Computed values

With r2SCAN meta-GGA, we obtain for TaAl2 (Fddd) a density of states within about 0.2 eV of the Fermi level of 0.893 states/eV per atom and an energy relative to the P6422 structure of -25.75 meV/atom.
Calculations on K2UO4 (potassium monouranate) (Cmmm) with MACE-MPA-0 (machine-learned potential) yield a bulk modulus of 37 GPa.
Calculations on Hf2TaNbCr8 (P-4m2) with MACE-MPA-0 (machine-learned potential) yield an elastic constant C44 of 81.14 GPa, a Poisson's ratio (Hill average) of 0.344, a longitudinal speed of sound in a polycrystal of 5.467 km/s, a transverse speed of sound in a polycrystal of 2.667 km/s and an elastic Debye temperature of 365.3 K.
Calculations on C8H16N2O8S2 (P-1) (under 1.5 GPa pressure) with r²SCAN+D3(BJ) yield a volume of 8.4 Å³ per atom. Measurements on C8H16N2O8S2 (P-1) at ambient pressure find a volume of 9.32 Å³/atom (295 K, diffraction).
Calculations on In4SeS (P-3m1) with PET-MAD-S 1.6 (machine-learned potential) (remark: doubtful: it includes the strain energy of another functional's geometry) yield a formation energy of -0.39 eV per atom.
Calculations on TiRu6Si5 (Cmmm) with DFT (PBEsol) yield a lowest optical phonon at the zone centre (negative if imaginary) of 88.76 cm⁻¹.
Calculations on BaZnGe2O6 (R-3) (using the SrZnGe2O6 cell parameters) with r2SCAN meta-GGA yield an elastic Debye temperature of 448.1 K.
Calculations on CdMnSSe (Pmm2) (spins ferromagnetic) with PBEsol+U+SOC yield a largest spin moment on one atom of 4.555 μB and a largest orbital moment on one atom, in size of 0.004 μB.
With rVV10, we obtain for C7H4NiO2S7 (C2/c) (under 4 GPa pressure) a volume of 12.8 Å³ per atom. When C7H4NiO2S7 (C2/c) at ambient pressure is measured, the volume is 15.38 Å³/atom (diffraction).
Calculations on Zr3TiSe8 (Cmmm) with MACE-MPA-0 (machine-learned potential) yield a formation energy of -1.12 eV per atom.
With PET-OMat-S (machine-learned potential), we obtain for Pb3SnHg2Te6 (P3m1) (remark: without LO-TO splitting) a highest zone-center phonon frequency of 118 cm⁻¹.
Calculations on C6H4S4 (P-1) with HSE06+D3(BJ) (remark: doubtful: the cell isn't fully relaxed) yield a volume of 14.1 Å³ per atom. Experiment gives it a volume of 14.46 Å³/atom (100 K, diffraction).
Calculations on NaYSSe (R3m) with SevenNet-l3i5 (machine-learned potential) yield an elastic constant C44 of 16.93 GPa, a Poisson's ratio (Hill average) of 0.268, a longitudinal speed of sound in a polycrystal of 4.326 km/s, a transverse speed of sound in a polycrystal of 2.435 km/s and an elastic Debye temperature of 277.2 K.
With rMGGAC, we obtain for SrPtGe (P213) a reflectance at 589 nm of 49.38 %, a refractive index at 589 nm of 3.014, an extinction coefficient at 589 nm of 2.776, a refractive index at 193 nm of 1.431 and an extinction coefficient at 193 nm of 1.395.
Calculations on MoSiC2 (R3m) with r2SCAN meta-GGA yield a formation energy of 0.12 eV per atom.
Calculations on SO2Cl2 (sulphuryl chloride) (Fdd2) with HSE06+D3(BJ) yield a volume of 21.0 Å³ per atom.